We ran r2SCAN + SOC on CrV2O7 [Pa-3] and found that its chromium orbital moment m_orb for S ∥ a is -0.039 μ_B and its vanadium orbital moment m_orb for S ∥ a is -0.002 μ_B.

When C5H7CdCl2NO2 [P212121] is calculated with r2SCAN+rVV10, the minimum hydrogen–oxygen bond distance d_min is 0.98 angstrom, the minimum hydrogen–carbon bond distance d_min is 1.08 angstrom, the minimum nitrogen–oxygen bond distance d_min is 1.33 angstrom, the minimum cadmium–oxygen bond distance d_min is 2.32 angstrom and the minimum cadmium–chlorine bond distance d_min is 2.59 angstrom.

When Zr4TaRu5 [P4/mmm] is calculated with DFT (r2SCAN), the average Zr Bader charge is 1.54 e, the average Ta Bader charge is 1.23 e and the average Ru Bader charge is -1.48 e.

We ran r2SCAN+rVV10 on rubidium tetrathiotungstate (Rb2WS4) [Pnma] and found that its m*_DOS (electrons) is 1.2 m_0, its conduction band effective density of states Nc at 300 K is 3.5e+19 cm^-3, its CB1–CB2 separation is 0.12 eV, its effective hole mass is 1.8 m_0, its mdh* is 2.4 m_0 and its 300 K effective density of valence-band states NV is 9.3e+19 cm^-3.

When Zr2Bi [I4/mmm] is calculated with DFT (r2SCAN), the ρλ product along the least favorable axis is 32.4 ×10⁻¹⁶ Ω m².

When Hf4GaC2Sb [P-6m2] is calculated with DFT (r2SCAN), the carbon 2p band centre (filled states only, Fermi level at zero) is -3.73 eV, the Sb 5s electron count per atom (filled states) is 1.5, the antimony 5s band centre (filled states only, Fermi level at zero) is -10.23 eV, the Sb 5p electron count per atom (filled states) is 3.4 and the antimony 5p band centre (filled states only, Fermi level at zero) is -3.94 eV.

When TlSrVO4 [P212121] is calculated with DFT (r2SCAN), the volume per atom is 15.9 Å3/atom. As measured, it has a volume of 15.83 Å³/atom (diffraction).

We ran DFT (r2SCAN) on ScCu2Ga2 intermetallic [Immm] and found that its EFG tensor eigenvalue Vzz for Sc is -2.85 ×10²¹ V/m², its scandium electric field gradient (EFG) asymmetry parameter is 0.04, its Sc quadrupolar coupling magnitude is 15.2 MHz, its highest ν_NQR(Sc) is 3.25 MHz, its EFG tensor eigenvalue Vzz for Cu is 1.79 ×10²¹ V/m² and its copper electric field gradient (EFG) asymmetry parameter is 0.26.

We ran DFT (r2SCAN) on titanium ruthenium silicide (TiRuSi) [Pnma] and found that its average Ti Bader charge is 1.47 e, its average Ru Bader charge is -1.39 e and its average Si Bader charge is -0.09 e.

When Ca2AtBr3 [R-3m] is calculated with r2SCAN+rVV10, the electron band mass is 0.66 m_0.

When Rb2UGeTe4 [P2/m] is calculated with r2SCAN+rVV10, the E_f is -0.90 eV per atom.

We ran DFT (r2SCAN) on CaFeRhP2 [I-4m2] and found that its G is 65.2 GPa, its Young's modulus E is 159 GPa, its Poisson's ratio ν is 0.22, its crystal density is 5.58 g cm⁻³, its bulk modulus B is 89.2 GPa and its universal elastic anisotropy index is 0.46.

We ran DFT (r2SCAN) on HfTiNi2Cu2Al2 [P-4m2] and found that its Fermi-level DOS projected onto Hf 5d orbitals (per eV per Hf atom) is 0.70, its Fermi-level DOS projected onto Ti 3d orbitals (per eV per Ti atom) is 0.81, its Fermi-level DOS projected onto Ni 3d orbitals (per eV per Ni atom) is 0.45, its Fermi-level DOS projected onto Cu 3d orbitals (per eV per Cu atom) is 0.15 and its Fermi-level DOS projected onto Al 3p orbitals (per eV per Al atom) is 0.25.

When RuIn2 intermetallic [P4/mmm] is calculated with DFT (r2SCAN), the C_abs/V of a small sphere in water (400–700 nm) is 21 μm²/μm³ and the C_abs/V of a small sphere in water (700–1350 nm) is 13 μm²/μm³.

When promethium scandium neptunium oxide (PmScNpO6) [P-31c] is calculated with DFT (r2SCAN), the Np spin moment magnitude (with SOC, without 4f moments) is 0.97 μ_B and the total spin moment without the 4f contribution (with SOC) is 0.94 μB per formula unit.

When Co19Si8B4 [C2] is calculated with DFT (r2SCAN), the ρλ product along the least favorable axis is 55.9 ×10⁻¹⁶ Ω m² and the current spin polarisation P is 65 %.

When RbBiSiS4 [P21/c] is calculated with r2SCAN+rVV10 shifted to the HSE06 gap, the zero-frequency electronic refractive index is 2.46, the electronic part of the relative permittivity (εel) is 6.06, the optical constant n at 589 nm is 2.65, the optical anisotropy Δn in the long-wavelength limit is 0.152, the birefringence value (Δn) at λ = 589 nm is 0.214 and the Abbe number is 9.6.

When lithium ruthenium hydride (Li6RuH8) [Fm-3m] is calculated with DFT (r2SCAN), the energy separation between the two highest valence bands is 0.21 eV.

When scandium iridium silicide (ScIr2Si2) [P4/nmm] is calculated with DFT (r2SCAN), the plasma energy ħω_p is 3.91 eV, the RMS Fermi velocity is 4.72 ×10⁵ m/s, the product of resistivity and mean free path is 16.0 ×10⁻¹⁶ Ω m², the ħω_p,min is 2.32 eV, the ħω_p (max) is 4.50 eV and the ρλ product along the best axis is 12.3 ×10⁻¹⁶ Ω m².

When Y6Bi2SbSe3 [C2/m] is calculated with r2SCAN+rVV10, the minimum yttrium–selenium bond distance d_min is 2.92 angstrom, the minimum yttrium–antimony bond distance d_min is 3.03 angstrom and the minimum yttrium–bismuth bond distance d_min is 3.08 angstrom.

We ran DFT (r2SCAN) on Rh2TaSn [I4/mmm] and found that its Rh 4d electron count per atom (filled states) is 8.4, its rhodium 4d band centre (filled states only, Fermi level at zero) is -3.33 eV, its Ta 5d electron count per atom (filled states) is 3.9, its tantalum 5d band centre (filled states only, Fermi level at zero) is -3.45 eV, its Sn 5s electron count per atom (filled states) is 1.2 and its tin 5s band centre (filled states only, Fermi level at zero) is -9.31 eV.

When C12H24B2F8GdNa5O21 [R32] is calculated with r2SCAN+rVV10, the crystal density is 2.23 g cm⁻³.

When BaMgZnSi2 [I-4m2] is calculated with DFT (r2SCAN), the Fermi-level DOS projected onto Ba 5d orbitals (per eV per Ba atom) is 0.19, the Fermi-level DOS projected onto Zn 3d orbitals (per eV per Zn atom) is 0.005 and the Fermi-level DOS projected onto Si 3p orbitals (per eV per Si atom) is 0.17.

We ran r2SCAN+rVV10 shifted to the HSE06 gap on C17H10F4N2 [P-1] and found that its n(589 nm) at 41° from c is 1.54, its refractive index at 589 nm in a direction 34° from the b axis is 2.01 and its n(589 nm) at 49° from c is 2.57.